Q: What does rVV10 give for TaSiC2 in R3m (-2.4% [1-100] uniaxial strain)?
A: The DOS near EF (about ±0.2 eV) is 0.398 states/eV per atom and the Fermi-surface average of vF is 3.565 10⁵ m/s.

Task: estimate the GGA-PBEsol result for the hafnium gallium aluminum carbide Hf4GaAlC2 in P-6m2.
Answer: ρ 10.77 g/cm³, average nearest-neighbour interatomic distance 2.423 Å, unit-cell parameter a 3.247 Å, unit cell dimension c 14.10 Å and mean Hf-site bond distance (CN = 3) 2.246 Å

Task: estimate the GGA-PBE result for the lithium tantalum oxide LiTaO3 in Cmcm.
Answer: relative energy E_rel (reference: R3c structure) 146.8 meV/atom

Task: estimate the SCAN result for rock-salt ZrN in Fm-3m (remark: without LO-TO splitting).
Answer: maximum zone-center phonon frequency (no LO-TO splitting) 487 cm⁻¹

Q: What does GGA-PBE give for the iron silicide FeSi2 in P4/mmm?
A: The unit-cell parameter a is 2.712 Å, the unit cell dimension c is 5.154 Å, the ρ is 4.907 g/cm³, the average nearest-neighbour interatomic distance is 2.353 Å, the min. Fe–1NN distance is 2.378 Å and the maximum distance from Fe to its first-shell neighbors is 2.378 Å.
Experimentally, it has a = 2.68, c = 5.18 Å (tetragonal) and a density of 4.99 g/cm³ (ferdisilicite (tetragonal)).

Task: estimate the SevenNet-0 (machine-learned potential) result for the sodium lithium fluoride Na5LiF6 in P-3m1.
Answer: mean atomic volume 12.2 A^3/atom

Q: What does GGA-PBEsol give for the hafnium titanium silicide HfTi3Si4 in Pm (+1.2% [001] uniaxial strain)?
A: The maximum distance from Si to its first-shell neighbors is 2.845 Å and the average strain perpendicular to the loading direction is -0.325 %.

Task: estimate the revPBE result for Hf2ZrTiSe8 in P-42m.
Answer: heat of formation -0.96 eV/atom

Q: What does PET-MAD-S 1.6 (machine-learned potential) give for Pb3Zn2SeTe4 in C2/m (+0.8% uniaxial strain along [100])?
A: The mean atomic volume is 32.5 A^3/atom.

Q: What does DFT-LDA give for intermetallic TlIn in R-3m?
A: The DOS near EF (about ±0.2 eV) is 0.442 states/eV per atom and the Fermi-surface average of vF is 12.36 10⁵ m/s.

Task: estimate the PBE+D2 result for the iron cobalt silicide Fe3Co3Si2 in R3m (remark: doubtful).
Answer: DOS near EF (about ±0.2 eV) 0.387 states/eV per atom and spin polarisation in the vicinity of the Fermi level 5.72 %

Q: What does GGA-PBE give for the titanium cobalt silicide TiCoSi in Pnma (-3% [010] uniaxial strain)?
A: The unit-cell parameter a is 6.173 Å, the unit-cell edge length b is 3.601 Å, the unit cell dimension c is 6.987 Å, the ρ is 5.769 g/cm³, the average nearest-neighbour interatomic distance is 2.378 Å and the min. Si–1NN distance is 2.269 Å.
In the lab, TiCoSi (Pnma) shows a = 6.1 Å (powder, Guinier X-ray diffraction, on the paper's own axes).